DFT results

DFT-PBEsol run on argutite (germanium dioxide) finished: shear modulus (Hill average) = 133.4 GPa, Young's modulus (Hill average) = 335.4 GPa, elastic constant C11 = 295.9 GPa, elastic constant C12 = 172.0 GPa, elastic constant C13 = 166.8 GPa, elastic constant C33 = 533.4 GPa [lab value: shear modulus = 150.9 GPa (rutile, 293 K, Hill average of single-crystal elastic constants, ultrasonic pulse), Young's modulus = 378 GPa (tetragonal, isotropic average), C11 = 337.2 GPa (rutile structure, 298 K), C12 = 188.2 GPa (single crystal, ultrasonics), C13 = 187.4 GPa (rutile structure, 298 K), C33 = 599.4 GPa (single crystal, ultrasonics)]
MACE-MPA-0 (machine-learned potential) run on Ba2PbSn3O9 in P4/mmm, +1% uniaxial strain along [100] finished: volume = 14.5 Å³/atom
PBE+D3(BJ) run on Al₂S₃ (aluminum sulfide) in P3̄m1 finished: calculated band gap = 1.02 eV [lab value: Al2S3 (α, P61): band gap = 4.1 eV (300 K)]
DFT-PBE run on vanadium iron tin germanide (VFe₅Sn₂Ge₂) in Cm finished: density = 7.832 g/cm³, mean distance to the nearest neighbour = 2.546 Å, lattice constant a = 9.017 Å, lattice constant b = 5.211 Å, lattice constant c = 7.051 Å, β of the conventional cell = 114.2 °
MACE-MPA-0 (machine-learned potential) run on sodium lithium vanadium selenide (NaLiV₂Se₄) in P2/m finished: formation energy = -0.87 eV/atom
PET-OMat-S (machine-learned potential) run on SbFeO₃ in R3m finished: elastic constant C44 = 11.82 GPa, highest zone-centre vibration of the computed cell = 680.7 cm⁻¹, Poisson's ratio (Hill average) = 0.366, longitudinal speed of sound in a polycrystal = 4.397 km/s, transverse speed of sound in a polycrystal = 2.021 km/s, elastic Debye temperature = 282.8 K
DFT-PBE run on CaCu5-type lanthanum pentanickel finished: density = 8.328 g/cm³, mean distance to the nearest neighbour = 2.531 Å, lattice constant a = 5.000 Å, lattice constant c = 3.983 Å, mean distance from the Ni site to its first shell of neighbours = 2.473 Å [lab value: density = 8.3 g/cm³ (CaCu5 type, X-ray density from lattice constants), a = 5.018 Å (X-ray diffraction)]
MACE-MPA-0 (machine-learned potential) run on MnBO₃ in R3̄ finished: shear modulus (Hill average) = 63.84 GPa, Young's modulus (Hill average) = 164.7 GPa
DFT-PBE run on W2CoAl5 in P4/mmm finished: density of states within about 0.2 eV of the Fermi level = 0.406 states/eV per atom, spin polarisation near the Fermi level = -55.90 %, largest spin moment on one atom = 1.302 μB
r²SCAN+D3(BJ)-ATM run on B₆N₅P in Cm, (010) in-plane biaxial strain of +2%, no out-of-plane cell relaxation finished: hole mass (harmonic mean over directions) = 0.314 m_e, energy relative to the unstrained cell = 14.12 meV/atom, mean in-plane stress, positive in tension = 15.90 GPa
DFT-PBE run on InGa₂P₂Sb in P3m1 finished: volume = 25.8 Å³/atom
DFT-PBE run on rock-salt ZnO in Fm-3m, -2% biaxial strain in the (110) plane finished: energy relative to the unstrained cell = 7.310 meV/atom, mean in-plane stress, positive in tension = -5.592 GPa
DFT-PBE run on Fe₇Co intermetallic in Cmmm, under +2.4% shear between [010] and [001] finished: density of states within about 0.2 eV of the Fermi level = 0.854 states/eV per atom, spin polarisation near the Fermi level = 17.19 %, largest spin moment on one atom = 2.563 μB, energy relative to the unstrained cell = 1.076 meV/atom, shear stress = 1.286 GPa
PET-MAD-S 1.6 (machine-learned potential) run on barium titanium tin oxide (Ba₂TiSnO₆) in P4/mmm finished: volume = 13.5 Å³/atom
PET-OMat-S (machine-learned potential) run on MoRu in P4/mmm finished: bulk modulus = 261 GPa
DFT-PBE run on Rb₄Si₂GeCS₂ in Cm finished: shortest distance from Si to its first shell of neighbours = 1.816 Å, longest distance from Si to its first shell of neighbours = 1.816 Å
HSE06@PBE run on AuP2SbSe6 in C2 finished: calculated smallest direct gap = 1.761 eV
DFT-PBEsol run on vanadium aluminum oxide (VAlO₃) in R3c, ferromagnetic (remark: doubtful: it includes the strain energy of another functional's geometry) finished: formation energy = -2.58 eV/atom
DFT (LDA) run on Cd₂STe in P3m1, +1% (0001) biaxial strain finished: calculated band gap = 0.00 eV
DFT-PBE run on vanadium aluminum germanide (V₃Al₉Ge) in P6₃/mmc finished: lattice constant a = 7.660 Å, lattice constant c = 8.103 Å
MACE-MPA-0 (machine-learned potential) run on magnesium cadmium zinc sulfide (MgCd₂ZnS₄) in P3m1, 30% unlike-species pairs, P3m1 ordering finished: formation energy = -0.86 eV/atom
MACE-MPA-0 (machine-learned potential) run on TiVWGe6 in P2 finished: bulk modulus = 157 GPa
DFT-r2SCAN run on lead hafnium titanium oxide (Pb₃HfTiO₇) in I4mm finished: volume = 14.3 Å³/atom
DFT-r2SCAN run on scandium aluminum indium nitride (Sc₃Al₂InN₆) in C2/m finished: hole mass (harmonic mean over directions) = 0.362 m_e
rev-vdW-DF2 run on Al₂PCl in P6̄m2 finished: density = 1.671 g/cm³, mean distance to the nearest neighbour = 2.477 Å, lattice constant a = 3.884 Å, lattice constant c = 18.31 Å, mean distance from the Al site to its 3 nearest neighbours = 2.477 Å
HSE06@PBE run on tungsten molybdenum oxide (W₃MoO₁₂) in Cm finished: calculated band gap = 2.79 eV
MACE-MPA-0+D3(BJ) (machine-learned potential) run on BaSrTi₂O₆ (BST50) in P4/mmm finished: volume = 12.4 Å³/atom
DFT-PBEsol run on TlAlPAs in Cc finished: hole mass (harmonic mean over directions) = 0.087 m_e
DFT-PBE run on titanium vanadium oxide (TiVO₄) in Pmmm finished: lattice constant a = 2.910 Å, lattice constant b = 6.534 Å, lattice constant c = 6.543 Å, density = 4.346 g/cm³, mean distance to the nearest neighbour = 1.940 Å, shortest distance from Ti to its first shell of neighbours = 1.937 Å
PBE+D3 run on gallium aluminum phosphide (Ga₅AlP₆) in Cm, under uniaxial strain of -3% in the [010] direction finished: hole mass (harmonic mean over directions) = 0.234 m_e
PET-OMat-S (machine-learned potential) run on EuZnSiSe₄ in Ama2 finished: volume = 26.5 Å³/atom
PBE+U run on barium gadolinium bromide (BaGdBr₅) in C2/c finished: largest spin moment on one atom = 6.860 μB